First-principles data

r2SCAN meta-GGA run on Ga₃Ge₄Ir₂Pt₂ [R3̄m, rhombohedral] finished: volume = 17 Å³/atom
r2SCAN meta-GGA run on ordered ScTe₀.₅Se₀.₅ [Fd3̄m, cubic] finished: volume = 23 Å³/atom
r2SCAN meta-GGA run on AgBiOS [P4/nmm, tetragonal] finished: volume = 18 Å³/atom
r2SCAN+rVV10 run on As₃Ga₇O₁₈ [P2/m, monoclinic] finished: volume = 10 Å³/atom
HSE06 hybrid DFT run on Cu2AlBTe4 [I-4] finished: volume = 25 Å³/atom
r2SCAN meta-GGA run on Co3Al4 [R-3m] finished: volume = 13 Å³/atom
r2SCAN meta-GGA run on Ba₅Ge₃ [I4/mcm, tetragonal] finished: volume = 38 Å³/atom; vs expt.: Ba5Ge3 (P4/ncc): volume = 37.54 Å³/atom (298 K, diffraction)
r2SCAN meta-GGA run on InMg₃N [Pm3̄m, cubic] finished: volume = 17 Å³/atom